{"compound": "Cu2As2O7", "space_group": "C2/m", "method": "r2SCAN+U", "B_0 [GPa]": 92}
{"compound": "La4Mg3Co2", "space_group": "P2/m", "method": "r2SCAN, for the best-conducting or the mean polarisation", "E_pl of the lowest plasmon mode (best-conducting or average polarization) [eV]": 11.19}
{"compound": "B2AsP", "space_group": "I-42d", "method": "strained cells' stresses (r2SCAN+rVV10)", "input longitudinal modulus for the AMSET calculation [GPa]": 365}
{"compound": "In2TeS2", "space_group": "Cc", "system": "wavelength: 248", "method": "HSE06 with independent particles", "linear absorption coefficient at a wavelength of 248 nm from HSE06 hybrid-functional bands [per μm]": 70.02, "electronic dielectric constant ε_∞ (HSE06, IPA)": 6.56}
{"compound": "BaAg3Cd2", "space_group": "P6/mmm", "method": "r2SCAN", "D_calc [g cm⁻³]": 7.86, "energy above the convex hull of competing phases [meV per atom]": 3, "DOS(E_F) [per eV per atom]": 0.39}
{"compound": "Th2IrBr2", "space_group": "R-3m", "method": "r2SCAN", "photon-energy span of the optically clear window above the lowest-lying plasmon mode [eV]": 0.00, "energy width of the hyperbolic regime [eV]": 0.13, "CIELAB chroma": 5, "CIE 1976 lightness (L*)": 55, "colour coordinate a*": 1, "b*": -5}
{"compound": "PbHfO3 (lead hafnium oxide)", "space_group": "R-3", "method": "HSE06+D3", "average volume per atom [Å³ per atom]": 16.2, "experimental value": "PbHfO3 (Pbam): volume 14.10 Å³/atom (100 K, diffraction)"}
{"compound": "NdZnAsO", "space_group": "P4/nmm", "method": "Boltzmann equation in the hybrid HSE06", "off-diagonal share of the lattice thermal conductivity at 300 K in an HSE06 BTE calculation [%]": 1.96, "anisotropy factor κ_lat(max)/κ_lat(min) at T = 300 K from the BTE with the HSE06 hybrid functional": 2.76, "lowest principal lattice thermal conductivity (LTC) at 300 K from an HSE06 phonon BTE calculation [W/(m K)]": 2.86, "mean frequency-normalised phonon linewidth at 300 K from HSE06 Boltzmann transport [%]": 1.73, "HSE06 lattice thermal conductivity κ_lat at 300 K, averaged over x, y and z [W/(m K)]": 6.2}